Computed values

- hexagonal NaHgSn (space group P63/mmc, no. 194): r²SCAN+rVV10 volume 25 Å^3/atom
- tetragonal Ca2RhH4 (space group I4/mmm, no. 139): r²SCAN volume 13 Å^3/atom
- tetragonal LaRhGeO (space group P4/nmm, no. 129): r²SCAN volume 19 Å^3/atom
- Tl2Te4Br (space group Cmmm): r²SCAN+rVV10 volume 34 Å^3/atom
- chalcopyrite magnesium silicon nitride: r²SCAN+rVV10 volume 11 Å^3/atom
- orthorhombic disodium phosphate (space group Pmn21, no. 31): r²SCAN volume 13 Å^3/atom
- LaRuGeO (space group P4/nmm): r²SCAN volume 19 Å^3/atom
- rhombohedral lead sulfite (space group R3m, no. 160): r²SCAN volume 16 Å^3/atom [measured: PbSO3 (P21/m): volume = 14.77 Å³/atom (diffraction)]